Computed values

formula & space group & case & theory & remark & result & experimental value \\
\hline
AuAgCl6 & R-3 & -1.5% biaxial strain in the (0001) plane, other dimensions held & LDA & - & wavenumber of the lowest-lying optical phonon at the Brillouin zone centre (negative if imaginary) 48.19 cm^-1 & - \\
TiSb$_{2}$O$_{6}$F$_{2}$ & P-3 & - & HSE06+D3 & - & calculated energy band gap 4.56 eV & - \\
MgCu$_{2}$InGaS$_{5}$ & Cm & - & r2SCAN & - & average volume per atom 20.4 Å^3/atom & - \\
MgAg$_{2}$GeTe$_{4}$ & I-42m & - & r²SCANh & - & calculated energy band gap 0.87 eV & - \\
Al$_{3}$B$_{3}$As$_{4}$Sb$_{2}$ & P3m1 & - & PBEsol & - & wavenumber of the lowest-lying optical phonon at the Brillouin zone centre (negative if imaginary) 37.72 cm^-1 & - \\
Al$_{3}$As$_{2}$Sb & I-4m2 & - & PBEsol & doubtful & electron effective mass m* 0.33 m0 & - \\
Cs$_{2}$SrSnCl$_{6}$ & Fm-3m & - & DD-RSH-CAM & - & calculated energy band gap 5.82 eV & - \\
Na$_{2}$PbSnCl$_{6}$ & R3 & - & HSE06 & - & formation enthalpy -1.46 eV atom⁻¹ & - \\
WO3 & P-421m & -1.5% biaxial strain in the (001) plane & SCAN+rVV10 & - & average volume per atom 13.7 Å^3/atom & unstrained WO3 (P21/c): volume 13.24 Å³/atom (diffraction) \\
La$_{2}$Sc$_{3}$P$_{4}$As & Imm2 & +0.8% (010) biaxial strain & MN15-L & - & average DOS within approximately ±0.2 eV of the Fermi level 0.075 states/eV per atom & - \\
InAl2BN4 & P-42m & +1.2% uniaxial strain along [001] & HSE06 & - & calculated energy band gap 3.36 eV & - \\
Mg2Cd3S3Se2 & R3m & +3% biaxial strain in the (0001) plane & PBEsol & - & calculated energy band gap 0.97 eV & - \\
Au$_{5}$Cu & P4/mmm & - & MS-PBEl & - & average DOS within approximately ±0.2 eV of the Fermi level 0.272 states/eV per atom & - \\
BeCdSe$_{2}$ & Cm & -2.25% (010) biaxial strain & r2SCAN & - & average volume per atom 21.7 Å^3/atom & - \\
CoRu$_{7}$ & Fm-3m & - & PBEsol & - & compression modulus 333 GPa & - \\
rhombohedral BaTiO3 & R3m & at 5 GPa & r2SCAN & - & wavenumber of the lowest-lying optical phonon at the Brillouin zone centre (negative if imaginary) 135.1 cm^-1 & - \\
MnAg$_{2}$AuS$_{4}$ & I-42m & under biaxial strain of +1% in the (001) plane, other dimensions fixed & HSE06 & without LO-TO splitting & highest phonon wavenumber at q = 0 (without LO–TO splitting) 316 cm^-1 & - \\
Zr$_{2}$GeAsTe$_{2}$ & P-4m2 & - & r²SCAN+rVV10+SOC & - & average volume per atom 22.0 Å^3/atom & - \\
Sc$_{2}$Ru$_{3}$Ir & R-3m & - & SevenNet-l3i5 (machine-learned potential) & without LO-TO splitting & highest phonon wavenumber at q = 0 (without LO–TO splitting) 305 cm^-1 & - \\
Sr$_{2}$PtZn & R3m & - & MS1 & - & average volume per atom 33.3 Å^3/atom & - \\
ScBiS$_{3}$ & R3c & under uniaxial strain of +0.8% in the [1-100] direction & PET-OMAD-S (machine-learned potential) & without LO-TO splitting & highest phonon wavenumber at q = 0 (without LO–TO splitting) 330 cm^-1 & - \\
CeZrPd$_{2}$Sb$_{2}$ & C2/m & under uniaxial strain of +1.5% in the [11-20] direction & r2SCAN & - & calculated energy band gap 0.00 eV & - \\
RbNa2BN2 & I4/mmm & - & PET-MAD-S 1.6 (machine-learned potential) & - & compression modulus 45 GPa & - \\
CuAl2-type Ta$_{2}$Ni & - & - & PBEsol & - & compression modulus 234 GPa & - \\